Simulation summary

compound; symmetry; system; method; result; experiment
Ti2ZrBa3O9; Cm; -; r²SCAN+rVV10; net magnetization 0.0 Bohr magnetons per atom; -
Sn2NiNd; Cmcm; -; DFT (r2SCAN); "mass density 8.21 g/cm3; E_hull (compound itself excluded from the hull) 88 meV per atom; DOS at the Fermi level 0.46 per eV per atom"; -
PtYLu2; Pnma; -; DFT (r2SCAN); "largest local moment 0.05 Bohr magnetons; spontaneous magnetization 0.05 T; unsigned degree of spin polarisation at EF 6 %; energy advantage of parallel spin alignment over the best alternative arrangement 5 meV per magnetic atom"; -
BaNaH3; R-3c; element: H, temperature: 600, vacancies: 2; PET-MAD corrected by r²SCAN, by classical dynamics; "log10 of the H tracer diffusion coefficient (or its upper bound) at 600 K with 2% H vacancies, from MD with a DFT-corrected potential -5.37 cm²/s; log₁₀ σ_H (ionic, 600 K, 2% of H sites vacant, value or upper limit) -0.16 log₁₀ of S/cm"; -
Ru2GdP2; I4/mmm; (001) face; PET-MAD; "MLIP transition-state energy for N2 dissociation on MLIP-relaxed structures 1.02 eV; MLIP molecular adsorption energy of N2 (MLIP-relaxed structures) -0.96 eV; N2 dissociation final-state energy EFS (adjacent fragments, ML potential energies and geometries) -1.26 eV"; -
solid solution of 37 mol% GaAs in GaP, Be-doped at a level of 10^19.15 cm⁻³, after growth at 600 °C with anion share 0.7; -; -; VASP (PBEsol); "log10 p (cm^-3) 19.15; acceptor ionization energy EA 0.0322 eV; thermodynamic supersaturation -0.276 eV"; -
In5Y3; Cmcm; (110) face; DFT (PBE); surface formation energy 0.9 J m⁻²; -
Ge: germanium with 1 B, 1 Sn and 2 H added, and 3 Ge removed, in charge state −1, structure beee15; -; -; our DFT code (PBEsol); energy change from the start 0.14 eV; -
RhTh2; I4/mcm; (211) face; DFT (r2SCAN); work function 3.3 eV; -
Be3Cu2Ni; P-3m1; -; DFT (r2SCAN); volume 9 Å3/atom; -
TlPd2Mg; Fm-3m; (111) face; r²SCAN+rVV10; surface formation energy 1.3 J m⁻²; -
BeGaPTe; P3m1; (11-20) surface; r²SCAN+rVV10; "VBM depth below vacuum (semi-local functional) 5.23 eV; semi-local DFT electron affinity (EA) 3.74 eV"; -
SnCuLa; P63/mmc; -; DFT (r2SCAN); net magnetization 0.0 Bohr magnetons per atom; -
Ce4Li2N4S3; R3m; -; hybrid DFT (HSE06); theoretical min. direct gap 2.16 eV; -
Li2MoO4; Fd-3m; -; DFT (r2SCAN); "shear modulus G 40 GPa; modulus of elasticity 101 GPa"; -
Rh2NpGe2; I4/mmm; -; DFT (r2SCAN); E_f -0.8 eV atom⁻¹; -
CaHBr; P4/nmm; -; r²SCAN+rVV10; volume 19 Å3/atom; volume = 19.62 Å³/atom (diffraction)
Hf2ZrB6; P6/mmm; -; DFT (r2SCAN); volume 10 Å3/atom; -
Ta4WC5; I4/m; -; DFT (r2SCAN); "mass density 14.67 g/cm3; E_hull (compound itself excluded from the hull) 91 meV per atom; cohesive energy Ec 8.28 eV atom⁻¹; DOS at the Fermi level 0.33 per eV per atom"; -
Ti4N5; C2/m; -; DFT (r2SCAN); E_f -1.7 eV atom⁻¹; -
Ir4LiCsGe4; P4/mmm; (001) face, another cut; DFT (PBE); surface formation energy 0.5 J m⁻²; -
Al8Fe4Sc; I4/mmm; -; DFT (r2SCAN); "largest local moment 1.93 Bohr magnetons; spontaneous magnetization 0.42 T; unsigned degree of spin polarisation at EF 44 %; energy advantage of parallel spin alignment over the best alternative arrangement 9 meV per magnetic atom"; ordered moment = 1.23 μB (single crystal, for Fe, 8 K, single-crystal neutron diffraction)
Ra(OH)2; C2; -; hybrid DFT (HSE06); theoretical min. direct gap 5.92 eV; -
NV⁻ in diamond with side Si; -; -; VASP (PBE); "axial zero-field splitting 3103 MHz; isotropic ¹³C hyperfine coupling constant A_iso at C1 107 MHz; anisotropic hyperfine constant b of ¹³C at C1 19.8 MHz"; -